formula, space group, system, measured, method, remark, result
NbS2, P63/mmc, -, "NbS2 (phase not stated): band gap 0 eV (a metal, no gap)", HSE06+D3(BJ), -, calculated VBM–CBM gap 0.00 eV
ordered In₀.₅Al₀.₅P₀.₂₅Sb₀.₇₅, P4mm, -, -, HSE06, -, calculated VBM–CBM gap 0.00 eV
NaUF6, R-3, -, -, PBEsol, -, mean atomic volume 14.9 Å³/atom
sulfur dioxide (SO₂), Aea2, +1.6% uniaxial strain along [100], "SO2 (Aea2): a = 6.07, b = 5.94, c = 6.14 Å (143 K, diffraction, on the paper's own axes)", HSE06+D3, doubtful: two programs disagree under rev-vdW-DF2, lattice constant c 6.252 angstrom
intermetallic Sr₂Pd₂Ag, C2/c, -, -, HSE12, -, average DOS within approximately ±0.2 eV of the Fermi level 0.256 states/eV per atom
Nb2Ni, Fmmm, Fmm2 order, -, LDA, -, average DOS within approximately ±0.4 eV of the Fermi level 0.878 states/eV per atom
ordered Cd₀.₁₂₅Hg₀.₈₇₅S₀.₆₂₅Se₀.₃₇₅, P3m1, -, -, HLE16, -, conduction-band effective mass 0.06 mₑ
intermetallic SrMgPd₂Zn, I-4m2, -, -, HSE06, -, calculated VBM–CBM gap 0.00 eV